Simulation summary

crystal; space group; case; theory; remark; me* [m_0]; lab value
K3S2O; P3; ε_biax = +1.6% in the (0001) plane; GGA-PBE; -; 0.47; -
InAl7N8; Cm; on the lattice of GaAl7N8; GGA-PBEsol; -; 0.33; -
Hf2GeSiO8; I-4; -; LDA; -; 1.22; -
Cd4SeTe3; Pmm2; ε_biax = -1.5% in the (100) plane; r²SCAN+rVV10; -; 0.09; -
GeSi3O8; Pmmm; under 10 GPa; GGA-PBEsol; -; 0.46; -
W4SeS7; Cm; -3.6% biaxial strain in the (100) plane; PBE+D3(BJ); doubtful; 0.40; -
Si3Ge3N8; P-6; -; GGA-PBEsol; -; 0.36; -
Ge5STe4; Cm; +2.4% biaxial (001) strain at constant perpendicular cell length; GLLB-SC; -; 0.26; -
HfTiPb2O6; Amm2; under 1.5 GPa; GGA-PBEsol; doubtful; 0.99; -
defect chalcopyrite cadmium gallium selenide; -; ε_biax = -0.75% in the (110) plane; r²SCAN; -; 0.17; unstrained CdGa2Se4 (I-4): electron mass = 0.14 m_e (single crystal, 13 K, analysis of measured exciton spectra)
delafossite CuInO2; R-3m; -; revPBE; -; 0.50; -
Zr2SrBaO6; Amm2; -; optB88-vdW; -; 0.59; -
silver sulfate; Fddd; constrained to the Na2SO4 lattice; r²SCAN; -; 0.45; -
LaBi2O4Cl; P4/mmm; +2.25% shear strain between [110] and [001]; GGA-PBEsol; -; 0.27; -
Sn2ZrHfPb4O12; Amm2; -; GGA-PBE; -; 0.46; -
Hf2ScRbO6; Amm2; under 7.5 GPa; GGA-PBE; doubtful; 1.93; -
Pb3Ge5S3Se5; -; sheet, on the lattice of Sn3Ge5S3Se5; optB88-vdW; -; 0.54; -
Ti3HfO8; P2; -; GLLB-SC; doubtful; 3.11; -
Cd2Cl3Br; P-6m2; -; GGA-PBEsol; -; 0.23; -
MoWO6; P4cc; -; GGA-PBEsol; doubtful; 0.24; -
beta-germanium nitride; P6_3/m; -; LAK; -; 0.25; -
Cu5Ag3O4; Cm; -; vdW-DF-cx; doubtful: the k-points may have missed a band edge, or a crossing of bands; 1.01; -
HfSi5N8; Pm; -; GFN1-xTB (tight binding); doubtful; 6.02; -
platinum ditelluride; -; two-dimensional (2D) nanosheet; GGA-PBEsol; doubtful; 0.21; -